Calculated properties

Ga$_2$Sn$_2$Bi in P4/mbm, tetragonal | PBEsol | mean atomic volume: 24.3 Å³ per atom
Na3Cu3P2Se4S4 in P1 | PET-OMat-S+D3(BJ) (machine-learned potential) | mean atomic volume: 21.1 Å³ per atom
ordered InP$_{0.5}$Sb$_{0.5}$ in P2$_1$/m, monoclinic | PET-OMAD-S (machine-learned potential) | mean atomic volume: 23.7 Å³ per atom
PuPt$_2$Si$_2$ in P4/nmm, tetragonal | PBEsol (remark: not the ground state) | mean atomic volume: 17.1 Å³ per atom
In$_6$NSb$_2$PAs$_2$ in Cm, monoclinic | r2SCAN | mean atomic volume: 27.4 Å³ per atom
NbVAu in Cmmm, orthorhombic | HSE06 | mean atomic volume: 16.0 Å³ per atom
Na$_2$HgSe$_2$ in I4/mmm, tetragonal | MACE-MPA-0 (machine-learned potential) | mean atomic volume: 30.8 Å³ per atom
ZrSnGeSiO$_8$ in Pm, monoclinic | rigid-ion Morse (force field) | mean atomic volume: 10.6 Å³ per atom
SrMoNiP2 in I-4m2 | PBEsol | mean atomic volume: 17.9 Å³ per atom
GaSi$_3$Sn$_4$Bi$_4$ in Cm, monoclinic | LDA | mean atomic volume: 24.4 Å³ per atom
TaNb2Ag6 in R-3m | PBEsol | mean atomic volume: 16.7 Å³ per atom
CoPt3Cu3Ni in C2 | r2SCAN | mean atomic volume: 12.9 Å³ per atom
Ag$_2$CdSnTe$_2$SSe in P1, triclinic | r2SCAN | mean atomic volume: 29.8 Å³ per atom
beta-Mg$_2$Si | PBEsol | mean atomic volume: 21.1 Å³ per atom [observed: volume 21.22 Å³/atom (diffraction)]
WCo$_7$Rh in Imm2, orthorhombic | MACE-MPA-0 (machine-learned potential) | mean atomic volume: 11.7 Å³ per atom
HfFeAuSi$_2$ in I-4m2, tetragonal | r2SCAN | mean atomic volume: 14.9 Å³ per atom